GaO6V3 (space group #146), using the ScV3O6 cell parameters
functional: SOGGA
net spin moment: 0.60 μB/atom

L10 NiFe (space group P4/mmm), +2.4% shear strain between [001] and [100]
functional: r2SCAN meta-GGA
net spin moment: 1.77 μB/atom
experiment: unstrained NiFe (alloy, Fm-3m): saturation moment per atom = 1.64 μB (magnetic induction)

manganese(II) tungstate (space group #2)
functional: PBEsol+SOC
remark: not the ground state
net spin moment: 0.83 μB/atom

DyLuO4 (space group #8)
functional: HSE06 hybrid DFT
net spin moment: 0.83 μB/atom

Li3O4Rh (space group #65), ε_biax = +2% in the (010) plane, all other strains zero
functional: DFT-LDA
net spin moment: 0.00 μB/atom

stannite Ag2CoS4Sn, ε_biax = +1.6% in the (100) plane, all other strains zero
functional: GGA-PBEsol
net spin moment: 0.00 μB/atom

AlCo2Cu (space group #225)
functional: revTPSS
net spin moment: 0.31 μB/atom

CdFe3 (space group #65)
functional: TM
remark: doubtful: a reported test of magnetic order or of stability may not show what is said of it
net spin moment: 1.86 μB/atom

InPd6V (space group #123)
functional: optB88-vdW
net spin moment: 0.10 μB/atom

Co2SnTi (space group #139)
functional: r²SCAN+rVV10
net spin moment: 0.50 μB/atom
experiment: Co2SnTi (L2_1 Heusler, Fm-3m): saturation moment per atom = 0.4925 μB (5 K, SQUID magnetometry)

L21 MnFe2Ga (space group Fm-3m)
functional: DFT-LDA
remark: not the ground state
net spin moment: 0.52 μB/atom

C2Cr2Sr (space group #139), ε_biax = +1% in the (001) plane, all other strains zero
functional: GGA-PBEsol
net spin moment: 0.00 μB/atom

RhV (space group #221)
functional: DFT-LDA
net spin moment: 0.72 μB/atom

CaNi4O8 (space group #166), uniaxial strain ∥ [0001]: -0.5%
functional: r2SCAN meta-GGA
net spin moment: 0.15 μB/atom

Eu2O2Se (space group #164), uniaxial strain ∥ [11-20]: -3%
functional: GGA-PBEsol
net spin moment: 2.40 μB/atom

FeAg2Cu (space group P4/mmm)
functional: GGA-PBEsol
net spin moment: 0.70 μB/atom

GeNi10Sn (space group #12)
functional: rev-vdW-DF2
net spin moment: 0.14 μB/atom

CoNi4Pd (space group #156), uniaxial strain ∥ [11-20]: -1.2%
functional: SCAN+rVV10
net spin moment: 0.84 μB/atom

AuMnPtRh (space group #47)
functional: AM05
net spin moment: 0.00 μB/atom

V6CoSe2 (space group P-62m), on the lattice of Ti6CoSe2
functional: r2SCAN meta-GGA
remark: doubtful: two programs disagree under PBEsol
net spin moment: 0.16 μB/atom

wurtz-stannite Cu2MnS4Si
functional: r2SCAN meta-GGA
net spin moment: 0.62 μB/atom

Cl2Fe2OS2Sr2 (space group #139), +2% axial strain along [001] at fixed cross-section
functional: HSE06 hybrid DFT
net spin moment: 0.89 μB/atom

Au2MgMnN2Ni4 (space group #139), biaxial ε∥ = -3%, (100) plane
functional: PBEsol+SOC
remark: not the ground state
net spin moment: 0.35 μB/atom

Ta10CoCu (space group C2/m)
functional: HSE06 hybrid DFT
net spin moment: 0.08 μB/atom